DFT results

Q: What does r²SCAN give for Co5NiO8 [F-43m]?
A: The magnetic moment is 1.50 μB/atom.

Task: estimate the optB88-vdW result for Fe5PtCoNi3 [P4mm] (+1.6% biaxial strain in the (001) plane).
Answer: magnetic moment 1.71 μB/atom

Q: What does r²SCAN give for NaRuBiSbO6 [R3] (under biaxial strain of +2.4% in the (0001) plane)?
A: The magnetic moment is 0.10 μB/atom.

Task: estimate the r2SCAN+rVV10 result for ordered CoIr2Ga0.5Al0.5 [P4/mmm].
Answer: magnetic moment 0.73 μB/atom

Task: estimate the PBEsol result for Sc2MnAuC [P4/mmm] (remark: not the ground state; doubtful).
Answer: magnetic moment 0.23 μB/atom

Task: estimate the LDA result for Fe3In [P63/mmc] (spins parallel).
Answer: magnetic moment 1.61 μB/atom

Task: estimate the WC result for MnRh3Ga2 [P-3m1] (udud magnetic order).
Answer: magnetic moment 0.00 μB/atom

Q: What does PBEsol give for BaVAs2O8 [C2/m] (under biaxial strain of -0.5% in the (001) plane)?
A: The magnetic moment is 0.08 μB/atom.

Q: What does HISS give for RuNiCoGa [F-43m]?
A: The magnetic moment is 0.75 μB/atom.

Q: What does vdW-DF2 give for NiCo6Ge [P-6m2] (under biaxial strain of -0.75% in the (0001) plane)?
A: The magnetic moment is 1.16 μB/atom.

Q: What does HSE06+D3(BJ) give for MgVI4 [C2/m] (spins 120° spiral)?
A: The magnetic moment is 0.00 μB/atom.

Task: estimate the PBEsol result for Ni2CoPb [F-43m] (remark: doubtful).
Answer: magnetic moment 0.25 μB/atom

Task: estimate the LAK result for TlInMnSnI6 [R3].
Answer: magnetic moment 0.50 μB/atom

Task: estimate the LDA result for CuAgIrBr6 [R3] (remark: doubtful: the smearing may have much effect on the result).
Answer: magnetic moment 0.07 μB/atom

Q: What does PBEsol give for Co8NiPd [P3m1]?
A: The magnetic moment is 1.39 μB/atom.

Q: What does AM05 give for SrMnO3 [R-3c] (remark: not the ground state)?
A: The magnetic moment is 0.60 μB/atom.

Task: estimate the r²SCAN result for MnNi6Ga [P-6m2].
Answer: magnetic moment 0.85 μB/atom

Q: What does PBEsol give for Cr2Ru3Al [P4/mmm]?
A: The magnetic moment is 0.48 μB/atom.

Task: estimate the r²SCAN result for PrSCl [P4/nmm] (+2.4% shear strain between [110] and [001]).
Answer: magnetic moment 0.67 μB/atom

Q: What does PBEsol give for MoPO5 [C2/c] (external pressure of 2 GPa)?
A: The magnetic moment is 0.14 μB/atom.

Task: estimate the HSE06 result for HfMnTe4 [P-3m1].
Answer: magnetic moment 0.51 μB/atom

Q: What does PBEsol give for Mg2MnSe3 [Imm2] (external pressure of 2 GPa)?
A: The magnetic moment is 0.83 μB/atom.

Q: What does PBEsol+SOC give for PuPt [Pm-3m]?
A: The magnetic moment is 2.46 μB/atom.
Experiment gives PuPt (CrB type, Cmcm) a saturation moment per atom of 0.1 μB (approximate, magnetization).

Task: estimate the PBEsol result for FeCo2Sn [P4/mmm] (under biaxial strain of +1.6% in the (001) plane).
Answer: magnetic moment 1.34 μB/atom
In experiments on FeCo2Sn (Fm-3m), the saturation moment per atom is 1.295 μB (film, 5 K, magnetometry).